Calculated properties

| crystal | symmetry | system | expt. | functional | remark | result |
|---|---|---|---|---|---|---|
| CsAgCdSe2 | I-4m2, No. 119 | - | - | PBEsol | - | electron band mass 0.14 m₀ |
| BaSrCaFeO6 | F-43m | - | - | PBEsol | - | C44 33.33 GPa; maximum local spin moment 2.205 Bohr magnetons; Poisson's ratio (Hill) 0.319; speed of sound (longitudinal, polycrystalline) 6.035 km/s; polycrystalline transverse sound velocity 3.109 km/s; Debye temperature Θ_D from the average sound velocity 438.4 K |
| TaSe2 | R-3m | -0.8% biaxial strain in the (0001) plane | unstrained TaSe2 (CdCl2 type, R-3m): a = 3.446, c = 19.101 Å (X-ray powder diffraction), density = 8.593 g/cm³ (powder, X-ray density) | r2SCAN+D3(BJ) | - | lattice constant a 3.454 Å; lattice parameter c 19.28 Å; theoretical density 8.474 g/cm^3; mean distance to the closest neighbouring atom 2.587 Å; shortest Se–neighbor distance in the first coordination shell 2.587 Å; maximum distance from Se to its first-shell neighbors 2.587 Å |
| TiMnCoSn | F-43m, No. 216 | - | - | r2SCAN+rVV10 | - | atomic volume 14 Å³/atom |
| U2PdC2 | I4/mmm, No. 139 | - | - | MACE-MPA-0 (machine-learned potential) | - | formation energy per atom -0.3 eV atom⁻¹ |
| C6H9N3S2 | P21, No. 4 | +2.4% biaxial strain parallel to (001) | - | rVV10 | - | strain energy per atom 0.677 meV per atom; average in-plane stress (tensile positive) 0.379 GPa |
| CrAu2 | I4/mmm, No. 139 | under uniaxial strain of +2.4% in the [001] direction | - | PBEsol | - | density of states N(E) averaged over approximately E_F ± 0.4 eV 0.685 states/eV per atom; maximum local spin moment 3.353 Bohr magnetons; atomic orbital magnetic moment (most magnetic element) -0.042 Bohr magnetons; strain energy per atom 3.635 meV per atom; uniaxial stress σ (positive in tension) 3.059 GPa |
| Nb3SnS5Se3 | P3m1, No. 156 | at 1 GPa | - | r2SCAN+rVV10 | - | atomic volume 21 Å³/atom |
| Ni3In | Pm-3m | +4.5% shear strain between [001] and [110] | - | optB86b-vdW | - | net magnetic moment μ 0.2 μB per atom |
| BaSrSnBiO6 | F-43m | - | - | WC | - | density of states N(E) averaged over approximately E_F ± 0.2 eV 0.109 states/eV per atom |
| CN6O | Pnma, No. 62 | +1.5% biaxial strain parallel to (001) | unstrained CN6O (Pnma): volume = 13.58 Å³/atom (150 K, diffraction) | r2SCAN+D3(BJ) | doubtful: the pseudopotential, basis or grid may have caused an error | atomic volume 13 Å³/atom |
| Ba2PdNiSb2 | P-6m2 | - | - | r²SCAN | - | density of states N(E) averaged over approximately E_F ± 0.2 eV 0.656 states/eV per atom; spin polarization P close to the Fermi level -40.45 %; polycrystalline shear modulus in the Voigt-Reuss-Hill approximation 22.93 GPa; E_Hill 60.39 GPa; C11 95.43 GPa; C12 59.19 GPa |